Computed values

Formula	Symmetry	System	Functional	Remark	Calculated energy gap [eV]	experiment
Sn2WZrSe4S4	C2/m, monoclinic	+1.5% biaxial strain parallel to (100), zero out-of-plane strain	revPBE	-	0.00	-
Hf2N2S	P63/mmc	-	DFT-HSE06	-	1.84	-
AlBAs2	R3m, rhombohedral	-	HSE03	-	0.89	-
ordered Cd0.25Zn0.75S0.875Se0.125	Cm, monoclinic	-	DFT-PBEsol	-	1.41	-
Ga2Bi2As3Br3	-	freestanding sheet	vdW-DF-cx	-	0.80	-
Sn6In2AgAu	C2, monoclinic	-	DFT-r2SCAN	-	0.00	-
LaSbAl2O6	R32, rhombohedral	-	DFT-PBE	-	1.76	-
YAu	Pm-3m	on the lattice of YCu	DFT-r2SCAN	-	0.00	-
alpha-SnO	P4/nmm	-	LDA (VWN)	doubtful: so small a gap may close between the k-points	0.04	band gap 0.7 eV
MoSnS3Se	P3m1, trigonal	external pressure of 3 GPa	DFT (LDA)	-	0.00	-
Sn6SiC5	Cm	at 4 GPa	DFT (LDA)	-	0.00	-
MnF2	P42/mnm	on the lattice of NiF2	DFT-HSE06	-	4.75	unstrained MnF2 (rutile, P42/mnm): band gap 9.0 eV